Crystal  Space group  Theory  Average volume per atom [Å^3/atom]  experiment
BiP₂S₇Tl₂  C2/c  AM05  27  volume 25.30 Å³/atom (175 K, diffraction)
Co₃V  P6₃/mmc  r²SCANh  12  Co3V (P6/mmm): volume 11.21 Å³/atom (diffraction)
ZrW2O8  P213  optB88-vdW  18  volume 17.44 Å³/atom (diffraction)
AuITe  P2₁/c  rVV10  34  volume 32.36 Å³/atom (diffraction)
tetragonal perovskite O₃PbTi  -  HSE06  14  volume 12.63 Å³/atom (diffraction)
NaAl11O17  P63/mmc  PBE0  11  volume 10.53 Å³/atom (diffraction)
B2 IrY  Pm-3m  r²SCAN  20  volume 19.65 Å³/atom (diffraction)
B2 RhSc  -  PBE0  16  volume 16.45 Å³/atom (diffraction)